{"compound": "NbWS₃Se", "space_group": "P3m1", "system": "+2.4% (0001) biaxial strain", "method": "PBE+D3(BJ)", "strain energy Es [meV atom⁻¹]": 15.44, "half-trace of the in-plane stress tensor (compression negative) [GPa]": 5.519}
{"compound": "B₃N₂P", "space_group": "Cm", "system": "under uniaxial strain of +1.2% in the [010] direction", "method": "MACE-MPA-0+D3(BJ) (machine-learned potential)", "remark": "doubtful: it relaxed to a cell whose proportions differ from the given one's by over 8%", "cell volume per atom [Å³/atom]": 8}
{"compound": "RuCoAl2", "space_group": "P4/mmm", "system": "+6.75% shear strain between [110] and [001]", "method": "DFT-PBEsol", "mean density of states in a window of roughly ±0.2 eV centred on EF [states/eV per atom]": 0.582, "⟨vF⟩ [10⁵ m/s]": 3.813, "strain energy Es [meV atom⁻¹]": 23.32, "stress in shear [GPa]": 9.048}
{"compound": "Cu₂ZnO₄", "space_group": "I4₁/a", "system": "+1% (110) biaxial strain", "method": "DFT-PBEsol", "cell volume per atom [Å³/atom]": 10}
{"compound": "ZnHgS2", "space_group": "P-4m2", "system": "+0.75% uniaxial strain along [100]", "method": "SevenNet-0 (machine-learned potential)", "lowest q = 0 optical phonon frequency ν_opt (minus sign if imaginary) [cm-1]": 51.74}
{"compound": "TiTaVSi₆", "space_group": "P2", "method": "DFT (LDA)", "E_f [eV atom⁻¹]": -0.6}
{"compound": "Ge₂Si", "space_group": "I4̄m2", "method": "DFT-PBEsol", "directional harmonic mean hole mass ⟨1/mh*⟩⁻¹ [mₑ]": 0.108}
{"compound": "Ge₂CO₂", "system": "ultrathin sheet", "method": "PBE+D3", "electron affinity χ [eV]": 6.1}
{"compound": "ZrSiC₂", "space_group": "P6₃mc", "method": "DFT-PBE", "cell volume per atom [Å³/atom]": 13}
{"compound": "RuNiAl₂", "space_group": "P4/mmm", "method": "PET-OMat-S (machine-learned potential)", "remark": "without LO-TO splitting", "highest phonon wavenumber at q = 0 (without LO–TO splitting) [cm-1]": 380}
{"compound": "Sc₅In₂N₇", "space_group": "C2/m", "system": "C2/m site ordering, fraction of unlike pairs = 33%", "method": "RPBE", "remark": "doubtful: it includes the strain energy of another functional's geometry", "E_f [eV atom⁻¹]": -1.1}
{"compound": "CoPdNi", "space_group": "P-3m1", "method": "DFT-PBE", "mean density of states in a window of roughly ±0.2 eV centred on EF [states/eV per atom]": 1.206, "spin polarisation in the vicinity of the Fermi level [%]": -71.32, "largest atomic spin magnetic moment [Bohr magnetons]": 1.822}
{"compound": "3C-SiC", "space_group": "F-43m", "method": "PET-MAD-S 1.6 (machine-learned potential)", "cell volume per atom [Å³/atom]": 10, "measured": "volume 10.35 Å³/atom (diffraction)"}
{"compound": "Cu₆GaSn", "space_group": "Pmm2", "method": "LDA (VWN)", "mean density of states in a window of roughly ±0.2 eV centred on EF [states/eV per atom]": 0.281}
{"compound": "BiRuSc₂O₆", "space_group": "R3", "method": "AM05", "magnetic moment [μB/atom]": 0.1}
{"compound": "ordered NaTa₀.₅Nb₀.₅O₃", "space_group": "Pm", "method": "BLYP", "remark": "doubtful: it includes the strain energy of another functional's geometry", "E_f [eV atom⁻¹]": -2.8}
{"compound": "Ag₃AsSe₃", "space_group": "R3c", "system": "(0001) in-plane biaxial strain of +2.25%, no out-of-plane cell relaxation", "method": "PBE0", "calculated band-gap energy [eV]": 2.1}
{"compound": "IrNiGe₂", "space_group": "Pmn2₁", "system": "+0.5% (001) biaxial strain", "method": "DFT-PBE", "cell volume per atom [Å³/atom]": 15}
{"compound": "InGaAs2", "space_group": "Pmn21", "method": "DFT-PBEsol", "cell volume per atom [Å³/atom]": 26}
{"compound": "molybdenum(IV) selenide (MoSe₂)", "system": "ultrathin sheet, in the unit cell of NbSe₂", "method": "DFT-PBEsol", "electron affinity χ [eV]": 4.5}
{"compound": "ordered Al₀.₅Ga₀.₅N", "space_group": "R3m", "method": "PET-OMat-S (machine-learned potential)", "cell volume per atom [Å³/atom]": 11}
{"compound": "W₂MoS₃Se₃", "system": "ultrathin sheet, uniaxial strain of +3.6% in the sheet plane, transverse to the shortest primitive vector", "method": "DFT-PBEsol", "strain energy Es [meV atom⁻¹]": 14.04, "uniaxial stress as force per unit width (positive for tension) [N/m]": 4.200}
{"compound": "CsCl-type CoFe", "method": "DFT-PBEsol", "remark": "doubtful", "mean density of states in a window of roughly ±0.2 eV centred on EF [states/eV per atom]": 0.677}
{"compound": "W₇Re", "space_group": "P4̄m2", "method": "PET-MAD-S 1.6 (machine-learned potential)", "cell volume per atom [Å³/atom]": 16}
{"compound": "CoPb", "space_group": "Pm3̄m", "method": "DFT (LDA)", "bulk modulus B0 [GPa]": 122}
{"compound": "pyrochlore Lu2Hf2O7", "space_group": "Fd-3m", "method": "DFT-PBEsol", "Voigt–Reuss–Hill shear modulus [GPa]": 97.70, "Young's modulus E in the Hill approximation [GPa]": 248.7, "single-crystal elastic constant C11 [GPa]": 331.6, "single-crystal elastic constant C12 [GPa]": 107.7, "single-crystal elastic constant C44 [GPa]": 89.23, "Poisson's ratio (Hill)": 0.273}
{"compound": "barium triselenide (BaSe₃)", "space_group": "P4̄2₁m", "system": "under uniaxial strain of +3% in the [100] direction", "method": "DFT-PBEsol", "lattice parameter c [Å]": 4.110, "ρ [g/cm3]": 5.715, "mean nearest-neighbor separation [Å]": 2.628, "shortest bond length from Ba to its first coordination sphere [Å]": 3.304, "longest Ba bond length in the first coordination shell [Å]": 4.110, "mean strain normal to the load axis [%]": -1.021, "measured": "unstrained BaSe3 (BaS3 type, P-421m): density 5.52 g/cm³ (X-ray powder diffraction); unstrained BaSe3 (P-421m): a = 7.28, c = 4.25 Å (powder, Guinier X-ray diffraction)"}
{"compound": "CuAu-ordered In₀.₅Ga₀.₅P", "system": "under uniaxial strain of +1.5% in the [110] direction", "method": "DFT-PBEsol", "remark": "without LO-TO splitting", "highest phonon wavenumber at q = 0 (without LO–TO splitting) [cm-1]": 334, "measured": "unstrained In0.5Ga0.5P (alloy, F-43m): highest zone-centre phonon 372 cm⁻¹ (infrared transmission)"}
{"compound": "Tl₃AsO₃", "space_group": "R3m", "method": "DFT-r2SCAN", "ρ [g/cm3]": 8.307, "mean nearest-neighbor separation [Å]": 2.131, "lattice constant a [Å]": 8.805, "lattice parameter c [Å]": 6.574, "first-shell ⟨d⟩ at the O site [Å]": 1.789}
{"compound": "MoSnSe4", "space_group": "P2/m", "method": "SCAN", "mean density of states in a window of roughly ±0.2 eV centred on EF [states/eV per atom]": 0.493}
{"compound": "MgFeB3O7", "space_group": "Cmme", "method": "PBE+U", "E_f [eV atom⁻¹]": -2.5}
{"compound": "HfGeO4", "space_group": "I41/a", "method": "DFT-PBEsol", "electron effective mass m* [mₑ]": 0.73}